DFT results

We ran r2SCAN on Au2RbCs [P4/mmm, No. 123] and found that its density is 6.873 g/cm3, its average nearest-neighbour interatomic distance is 3.635 Å, its average bond length from Cs to its 8 closest atoms is 3.635 Å and its average bond length from Rb to its 8 closest atoms is 3.635 Å.
We ran PBEsol on Mn4S5O3 [Pm, No. 6] (remark: not the ground state) and found that its density is 4.199 g/cm3, its average nearest-neighbour interatomic distance is 2.052 Å, its lattice parameter along the a axis is 5.617 Å, its unit cell dimension b is 3.059 Å, its cell length c is 9.888 Å and its interaxial angle β in the conventional cell is 94.71 deg.
We ran PBE on InAlN2 [Pmn21] and found that its density is 5.391 g/cm3, its average nearest-neighbour interatomic distance is 1.962 Å, its lattice parameter along the a axis is 3.323 Å, its unit cell dimension b is 5.899 Å, its cell length c is 5.337 Å and its average bond length from In to its 4 closest atoms is 2.161 Å.
When HgCdAg2As2S6 [P1, No. 1] is calculated with r2SCAN, the density is 5.329 g/cm3, the average nearest-neighbour interatomic distance is 2.349 Å, the lattice parameter along the a axis is 6.593 Å, the unit cell dimension b is 6.595 Å, the cell length c is 7.799 Å and the average bond length from Hg to its 4 closest atoms is 2.626 Å.
When Pt2Al3Ga [Pn-3m] is calculated with PBEsol, the density is 8.757 g/cm3, the average nearest-neighbour interatomic distance is 2.554 Å, the lattice parameter along the a axis is 5.897 Å, the average bond length from Ga to its 4 closest atoms is 2.554 Å and the average bond length from Al to its 4 closest atoms is 2.554 Å.
When GaAl7SrBa [Cm, No. 8] is calculated with PBE, the density is 3.510 g/cm3, the average nearest-neighbour interatomic distance is 2.815 Å, the lattice parameter along the a axis is 12.17 Å, the unit cell dimension b is 4.509 Å, the cell length c is 8.998 Å and the interaxial angle β in the conventional cell is 112.1 deg.
When Bi2S2BrCl [Pmn21, No. 31] is calculated with PBE+D3(BJ), the density is 6.348 g/cm3, the average nearest-neighbour interatomic distance is 2.747 Å, the lattice parameter along the a axis is 4.022 Å, the unit cell dimension b is 8.041 Å, the cell length c is 9.666 Å and the average bond length from Br to its 2 closest atoms is 3.048 Å.
We ran PBE on NiAl3 [Pm-3m, No. 221] and found that its density is 4.080 g/cm3, its average nearest-neighbour interatomic distance is 2.719 Å, its lattice parameter along the a axis is 3.845 Å, its average bond length from Ni to its 12 closest atoms is 2.719 Å and its average bond length from Al to its 12 closest atoms is 2.719 Å. In experiments on NiAl3 (ε, Pnma), the density is 3.95 g/cm³.
We ran rev-vdW-DF2 on InScGe2Sb2Te8 [R3m, No. 160] and found that its density is 6.178 g/cm3, its average nearest-neighbour interatomic distance is 2.938 Å, its lattice parameter along the a axis is 4.244 Å, its cell length c is 81.11 Å, its average bond length from Sc to its 6 closest atoms is 2.951 Å and its average bond length from In to its 6 closest atoms is 3.014 Å.
When BeZnTa6Ga2 [Amm2] is calculated with PBEsol, the density is 13.86 g/cm3, the average nearest-neighbour interatomic distance is 2.484 Å, the lattice parameter along the a axis is 3.417 Å, the unit cell dimension b is 9.541 Å, the cell length c is 9.552 Å and the mean nearest-neighbor distance d_NN(Be) is 2.268 Å.
When Al2Ga2SbAs3 [Pm, No. 6] is calculated with PBE, the density is 4.464 g/cm3, the average nearest-neighbour interatomic distance is 2.509 Å, the lattice parameter along the a axis is 7.166 Å, the unit cell dimension b is 4.142 Å, the cell length c is 7.172 Å and the interaxial angle β in the conventional cell is 109.3 deg.
We ran r2SCAN on ZnBe2Cd2Mg3S8 [P2, No. 3] and found that its density is 3.223 g/cm3, its average nearest-neighbour interatomic distance is 2.299 Å, its lattice parameter along the a axis is 5.424 Å, its unit cell dimension b is 11.00 Å, its cell length c is 5.504 Å and its interaxial angle β in the conventional cell is 90.10 deg.
We ran PBEsol on Hf3ZrO8 [P1] and found that its density is 9.433 g/cm3, its average nearest-neighbour interatomic distance is 2.060 Å, its lattice parameter along the a axis is 5.025 Å, its unit cell dimension b is 5.049 Å, its cell length c is 5.236 Å and its average bond length from Zr to its 7 closest atoms is 2.155 Å.
We ran PBEsol on M'-TaLuO4 [P2/c, No. 13] and found that its density is 10.07 g/cm3, its average nearest-neighbour interatomic distance is 1.966 Å, its lattice parameter along the a axis is 5.028 Å, its unit cell dimension b is 5.330 Å, its cell length c is 5.199 Å and its interaxial angle β in the conventional cell is 96.20 deg. In experiments on TaLuO4 (P2/c), a = 5.237, b = 5.424, c = 5.058 Å (M'-type fergusonite, P2/a, ceramic, P2/a setting, powder XRD, on the paper's own axes). In experiments on TaLuO4 (phase not stated), the density is 9.75 g/cm³.
We ran r2SCAN on Cu3Co2IrMoW [Pm, No. 6] and found that its density is 12.83 g/cm3, its average nearest-neighbour interatomic distance is 2.487 Å, its lattice parameter along the a axis is 5.142 Å, its unit cell dimension b is 4.266 Å, its cell length c is 5.205 Å and its interaxial angle β in the conventional cell is 117.8 deg.
When SrBa3O2I4 [Cm, No. 8] is calculated with PBE, the density is 4.710 g/cm3, the average nearest-neighbour interatomic distance is 2.897 Å, the lattice parameter along the a axis is 15.58 Å, the unit cell dimension b is 6.816 Å, the cell length c is 7.788 Å and the interaxial angle β in the conventional cell is 117.6 deg.
When SiC3 [Fmm2, No. 42] is calculated with LDA, the density is 3.230 g/cm3, the average nearest-neighbour interatomic distance is 1.641 Å, the lattice parameter along the a axis is 2.749 Å, the unit cell dimension b is 6.716 Å, the cell length c is 7.141 Å and the average bond length from Si to its 4 closest atoms is 1.857 Å.
We ran PBE on PtPdRb4C4 [C2/m, No. 12] and found that its density is 4.211 g/cm3, its average nearest-neighbour interatomic distance is 2.188 Å, its lattice parameter along the a axis is 14.16 Å, its unit cell dimension b is 5.470 Å, its cell length c is 9.474 Å and its interaxial angle β in the conventional cell is 132.0 deg.
When Ge2SnSiO8 [Pmmm, No. 47] is calculated with PBEsol, the density is 5.968 g/cm3, the average nearest-neighbour interatomic distance is 1.863 Å, the lattice parameter along the a axis is 2.923 Å, the unit cell dimension b is 6.271 Å, the cell length c is 6.377 Å and the average bond length from Si to its 6 closest atoms is 1.838 Å.
We ran PBEsol on In2GaAlO6 [R3, No. 146] and found that its density is 6.612 g/cm3, its average nearest-neighbour interatomic distance is 1.956 Å, its lattice parameter along the a axis is 5.202 Å, its cell length c is 13.58 Å, its average bond length from Al to its 6 closest atoms is 1.943 Å and its average bond length from Ga to its 6 closest atoms is 2.020 Å.
We ran r2SCAN on WMoNb2Ta2P6 [Amm2, No. 38] and found that its density is 9.119 g/cm3, its average nearest-neighbour interatomic distance is 2.491 Å, its lattice parameter along the a axis is 6.528 Å, its unit cell dimension b is 3.292 Å, its cell length c is 17.17 Å and its average bond length from Mo to its 6 closest atoms is 2.478 Å.
We ran PBEsol on MoCo5W2 [Cmmm, No. 65] and found that its density is 13.10 g/cm3, its average nearest-neighbour interatomic distance is 2.533 Å, its lattice parameter along the a axis is 5.191 Å, its unit cell dimension b is 7.172 Å, its cell length c is 5.165 Å and its average bond length from Mo to its 8 closest atoms is 2.543 Å.
We ran PBEsol on Mg3Be2O5 [Imm2, No. 44] and found that its density is 2.978 g/cm3, its average nearest-neighbour interatomic distance is 1.765 Å, its lattice parameter along the a axis is 3.041 Å, its unit cell dimension b is 15.98 Å, its cell length c is 3.924 Å and its average bond length from Mg to its 4 closest atoms is 1.963 Å.
We ran PBEsol on RuTiCa2O6 [P4/mmm, No. 123] and found that its density is 4.749 g/cm3, its average nearest-neighbour interatomic distance is 2.068 Å, its lattice parameter along the a axis is 5.474 Å, its cell length c is 3.793 Å and its average bond length from Ca to its 12 closest atoms is 2.719 Å.
We ran PBE on Ni3OsB4 [Pm, No. 6] and found that its density is 9.828 g/cm3, its average nearest-neighbour interatomic distance is 1.981 Å, its lattice parameter along the a axis is 4.041 Å, its unit cell dimension b is 3.008 Å, its cell length c is 5.693 Å and its interaxial angle β in the conventional cell is 90.03 deg.
When AlIn3Sb2Bi2 [Fmm2] is calculated with PBE+D3(BJ), the density is 7.769 g/cm3, the average nearest-neighbour interatomic distance is 2.926 Å, the lattice parameter along the a axis is 9.540 Å, the unit cell dimension b is 9.572 Å, the cell length c is 9.671 Å and the average bond length from In to its 12 closest atoms is 3.416 Å.
We ran r2SCAN on Sn3Si [Fmm2, No. 42] and found that its density is 4.855 g/cm3, its average nearest-neighbour interatomic distance is 2.632 Å, its lattice parameter along the a axis is 4.437 Å, its unit cell dimension b is 11.13 Å, its cell length c is 10.65 Å and its average bond length from Si to its 4 closest atoms is 2.633 Å.
We ran PBE+D3(BJ) on BiSb7Te12 [R3m, No. 160] and found that its density is 6.794 g/cm3, its average nearest-neighbour interatomic distance is 3.031 Å, its lattice parameter along the a axis is 8.576 Å, its cell length c is 29.84 Å, its average bond length from Bi to its 6 closest atoms is 3.135 Å and its average bond length from Sb to its 6 closest atoms is 3.082 Å.
When Pd2Si [P-62m] is calculated with PBEsol, the density is 9.589 g/cm3, the average nearest-neighbour interatomic distance is 2.456 Å, the lattice parameter along the a axis is 6.469 Å, the cell length c is 3.454 Å and the average bond length from Si to its 9 closest atoms is 2.530 Å. As measured, it has a density of 9.589 g/cm³ (Fe2P type, X-ray density) and a = 6.528, c = 3.437 Å (Fe2P type).
When MgO [P42/mnm, No. 136] is calculated with PBE, the density is 2.634 g/cm3, the average nearest-neighbour interatomic distance is 1.969 Å, the lattice parameter along the a axis is 5.558 Å, the cell length c is 3.290 Å and the average bond length from Mg to its 4 closest atoms is 1.992 Å. In experiments on MgO (Fm-3m), the density is 3.5 g/cm³ (theoretical density).
When Al4B4N4AsP3 [P-6m2, No. 187] is calculated with PBE+D3(BJ), the density is 2.726 g/cm3, the average nearest-neighbour interatomic distance is 1.829 Å, the lattice parameter along the a axis is 6.359 Å, the cell length c is 6.522 Å, the average bond length from As to its 3 closest atoms is 1.891 Å and the average bond length from P to its 3 closest atoms is 1.818 Å.
When Cd5PbSe3S2Te [Cm, No. 8] is calculated with PBEsol, the density is 5.628 g/cm3, the average nearest-neighbour interatomic distance is 2.608 Å, the lattice parameter along the a axis is 14.73 Å, the unit cell dimension b is 4.316 Å, the cell length c is 12.27 Å and the interaxial angle β in the conventional cell is 115.0 deg.